According to rVV10, InSb has a lattice constant a of 6.659 Å. In experiments on it, a = 6.48 Å (300 K).
At the HSE06 hybrid DFT level, hexagonal TaB2 shows a lattice constant a of 3.091 Å and a lattice constant c of 3.287 Å. In experiments on TaB2 (P6/mmm), a = 3.088 Å (AlB2 type, X-ray diffraction).
At the r2SCAN+D3 level, nickelphosphide (Ni3P) shows a lattice constant a of 8.818 Å and a lattice constant c of 4.306 Å. Measurements on it find a = 8.92, c = 4.39 Å (Cr3P type).
According to optB88-vdW, HfMo2 (Fd-3m) has a lattice constant a of 7.557 Å. As measured, HfMo2 (Fd-3m) has a = 7.577 Å (diffraction).
At the r2SCAN meta-GGA level, ZnSO4·7H2O (P212121) shows a lattice constant a of 6.712 Å, a lattice constant b of 11.812 Å and a lattice constant c of 11.985 Å.
At the RPBE level, Ba2TbNbO6 (I4/m) shows a lattice constant a of 6.066 Å and a lattice constant c of 8.641 Å. As measured, it has a = 5.984, c = 8.482 Å (diffraction).
According to r2SCAN meta-GGA, Hg3Se2Br2 (C2/m) has a lattice constant a of 17.921 Å and a lattice constant c of 9.902 Å. When it is measured, a = 17.529, b = 9.408, c = 9.775 Å (on the paper's own axes).
At the vdW-DF2 level, tetragonal scheelite BiVO4 (I41/a) shows a lattice constant a of 5.253 Å and a lattice constant c of 12.005 Å. In experiments on BiVO4 (I41/a), a = 5.147, c = 11.722 Å (tetragonal scheelite type).
At the HSE06 hybrid DFT level, RbBi2 (Fd-3m) shows a lattice constant a of 9.634 Å. As measured, RbBi2 (Fd-3m) has a = 9.601 Å (C15 Cu2Mg type).
At the DFT (PBE) level, monoclinic Na3AlF6 shows a lattice constant a of 5.487 Å, a lattice constant b of 5.689 Å, a lattice constant c of 9.612 Å and a cell angle β of 124.68 degrees. Measurements on it find a = 5.414 Å (monoclinic alpha phase, 295 K, P21/n setting, diffraction, on the paper's own axes).
According to DFT (PBE), RbAuI3 (C2/m) has a lattice constant a of 13.533 Å, a lattice constant b of 8.082 Å, a lattice constant c of 9.040 Å and a cell angle β of 115.73 degrees. Experimentally, RbAuI3 (C2/m) has a = 13.447, b = 7.873, c = 8.767 Å (single crystal, 200 K, single-crystal X-ray diffraction, on the paper's own axes).
According to r2SCAN meta-GGA, wurtzite-stannite Li2CdGeS4 has a lattice constant a of 7.775 Å, a lattice constant b of 6.856 Å and a lattice constant c of 6.403 Å. Experiment gives it a = 7.737, b = 6.85, c = 6.369 Å (single crystal, 295 K, single-crystal X-ray diffraction, on the paper's own axes).